Formula & Symmetry & Case & Method & Result & observed \\
\hline
monoclinic ordered Zn0.5Cd0.5S0.5Se0.5 & #6 & -1% uniaxial strain along [010] & GLLB-SC & calculated bandgap 1.84 eV & Zn0.5Cd0.5S0.5Se0.5 (wurtzite, P63mc): band gap = 2.43 eV (film, 300 K, optical transmission) \\
Y2GeSiO7 & Cm & -1.5% biaxial strain in the (010) plane & DFT-PBE & unit-cell edge length a 6.876 Å; unit-cell edge length b 9.304 Å; c lattice constant 4.820 Å; theoretical density 4.303 g/cm³; average nearest-neighbour interatomic distance 1.790 Å; smallest first-neighbour distance of germanium 1.750 Å & - \\
orthorhombic Ag2 Cs1 I3 & #63 & - & DFT-PBEsol & minimum optical phonon frequency ω_min at the Γ point (imaginary modes negative) 16.77 cm^-1 & - \\
monoclinic ordered MoTe0.75S1.25 & #8 & - & PBE+D3(BJ) & volume 19.9 A^3/atom & - \\
Mg4HfSnSi2N8 & P1 & on the lattice of Mg4SnGeSi2N8 & DFT-PBEsol & average nearest-neighbour interatomic distance 1.847 Å; average nearest-neighbor distance at the 4-coordinate Hf site 2.022 Å & - \\
cubic Fe7 Ru1 & #229 & - & SevenNet-l3i5 (machine-learned potential) & bulk modulus K 138 GPa & - \\
omeiite (OsAs2) & - & - & DFT-PBEsol & volume 16.9 A^3/atom & volume = 16.82 Å³/atom (diffraction) \\
magnesite (magnesium carbonate) & #167 & +2.4% uniaxial strain along [11-20] & DFT-PBE & volume 9.7 A^3/atom & unstrained MgCO3 (R-3c): volume = 9.32 Å³/atom (diffraction) \\